Computed values

We ran revTPSS on cubic BaSnO3 and found that its calculated direct band gap is 1.321 eV. In experiments on it, the smallest direct gap is 3.57 eV (cubic perovskite, single crystal, 300 K, STEM-EELS).

We ran HSE06@PBE on Mg2Zn3STe4 (Cm, no. 8) and found that its calculated band gap is 2.31 eV.

We ran hybrid DFT (HSE06) on NdC3O6H3 (R3m, no. 160) and found that its largest local spin magnetic moment μ_spin is 2.840 μB.

When PdNi6AuIn4 (Pmm2) (+0.8% biaxial strain in the (001) plane) is calculated with DFT (PBE), the calculated band gap is 0.00 eV.

When ScNbPS2 (R3m, no. 160) (-1.5% biaxial strain in (0001), no Poisson relaxation) is calculated with PBE+D3(BJ), the D(E) averaged from about 0.2 eV below to about 0.2 eV above EF is 0.418 states/eV per atom, the elastic strain energy is 5.494 meV per atom and the average in-plane stress (tensile positive) is -3.059 GPa.

When MgCoO2 (Pmn21) (+2% biaxial strain in the (010) plane) is calculated with PBE+U, the calculated band gap is 1.06 eV.

We ran DFT (PBEsol) on RuZrMo4N6 (P3m1) (-1% uniaxial strain along [1-100]) and found that its D(E) averaged from about 0.4 eV below to about 0.4 eV above EF is 0.547 states/eV per atom.

We ran DFT (PBE) on Sc2Ni2Al (P4/mbm, no. 127) and found that its net magnetization is 0.00 μB/atom.

When a 2D sheet of GeS is calculated with DFT (PBE), the CBM depth below vacuum is 3.35 eV.

We ran revPBE+D3 on InGaN2 (R3m, no. 160) and found that its average volume per atom is 13.8 Å^3/atom.

When CaZn3O4 (I-42m) (+0.5% uniaxial strain along [100]) is calculated with DFT (r2SCAN), the calculated band gap is 1.90 eV.

We ran DFT (LDA) on wurtzite GaAs (P63mc) and found that its stiffness matrix element C33 is 163.5 GPa, its stiffness matrix element C44 is 36.82 GPa, its polycrystalline Poisson's ratio ν (Hill average) is 0.244, its hardness (Vickers, empirical estimate) is 6.851 GPa, its longitudinal sound speed in the polycrystalline material is 4.977 km/s and its transverse sound velocity vt of the polycrystalline aggregate is 2.896 km/s. In experiments on GaAs (F-43m), the Poisson's ratio is 0.23, the longitudinal speed of sound is 5.24 km/s and the transverse speed of sound is 3.35 km/s (single crystal, 300 K, piezoelectrically active shear mode). In experiments on GaAs (sphalerite, F-43m), the Vickers hardness is 7.5 GPa (50 g load).

We ran DFT (r2SCAN) on ZnCdIn4Se8 (C2, no. 5) ([001] axis strained uniaxially by -1%) and found that its average electron effective mass is 0.15 mₑ.

We ran DFT (PBE) on PtLi4 (Im-3m, no. 229) (remark: doubtful: it includes the strain energy of another functional's geometry) and found that its ΔHf is -0.21 eV per atom.

We ran TASK on GaB2N2P (P3m1, no. 156) (P = 5 GPa) and found that its average electron effective mass is 0.39 mₑ.

We ran PBE+U on Ba3HgMnO6 (R-3c) and found that its net magnetization is 0.00 μB/atom.

When Ta6NbC7 (R-3m, no. 166) is calculated with PET-MAD-S 1.6 (machine-learned potential) (remark: without LO-TO splitting), the top zone-centre optical mode is 618 cm-1.

When AgLiClBr (P3m1) is calculated with PBE+D3(BJ), the min. optical phonon freq. at Γ (imag. as negative) is 25.95 cm-1.

When InGa4As2Sb3 (I-4m2, no. 119) (biaxially strained by +0.8% in the (001) plane) is calculated with DFT (PBEsol), the strain component in the direction normal to (001) is -0.778 %.

When ZrSnS4 (Imma) is calculated with MACE-MPA-0 (machine-learned potential), the min. optical phonon freq. at Γ (imag. as negative) is 50.44 cm-1.

We ran MACE-MPA-0 (machine-learned potential) on TiSiC2 (P3m1, no. 156) and found that its min. optical phonon freq. at Γ (imag. as negative) is 71.32 cm-1.

When a 2D sheet of MoSSe (isotropic in-plane strain of +0.5%) is calculated with DFT (PBE), the average nearest-neighbor distance is 2.462 angstrom, the vertical distance between the top and bottom atoms is 3.223 angstrom, the minimum distance from S to its nearest neighbors is 2.424 angstrom and the longest S bond length in the first coordination shell is 2.424 angstrom.

We ran DFT (r2SCAN) on a sheet of VReS4 (+1.5% uniaxial strain along a shortest lattice vector) and found that its E_vac − E_VBM is 5.76 eV.

When Co3Cu (P-6m2, no. 187) is calculated with DFT (PBEsol), the ħω_p,c is 5.210 eV, the direction-averaged ρλ is 7.032 10⁻¹⁶ Ω m², the product of resistivity and electron mean free path in the ab plane is 6.414 10⁻¹⁶ Ω m² and the product of resistivity and electron mean free path along the c direction is 8.711 10⁻¹⁶ Ω m².